SnGeO4 (space group P21/c) was studied in GGA-PBE, where its cell volume per atom equals 11.1 Å³ per atom. Within MACE-MPA-0 (machine-learned potential), Fe₅Co₂Pt₂Ni (space group No. 10) is found to have a cell volume per atom of 12.7 Å³ per atom. LiNiOS (space group No. 156) was studied in GGA-PBEsol, where its cell volume per atom equals 11.1 Å³ per atom. Within CHGNet 0.3.0 (machine-learned potential), CsCl-type CoTi is found to have a cell volume per atom of 13.3 Å³ per atom. thortveitite-type Zn₂V₂O₇ was studied in GGA-PBEsol, where its cell volume per atom equals 12.0 Å³ per atom. Measurements on it find a volume of 12.71 Å³/atom (diffraction). Within r²SCAN, TiTaCN (space group R3m) is found to have a cell volume per atom of 10.4 Å³ per atom. Within SevenNet-0 (machine-learned potential), TiIn₃O₆ (space group No. 146) is found to have a cell volume per atom of 12.8 Å³ per atom. Within PET-MAD-S 1.6 (machine-learned potential), AlIn₃N₄ (space group No. 156) is found to have a cell volume per atom of 14.2 Å³ per atom.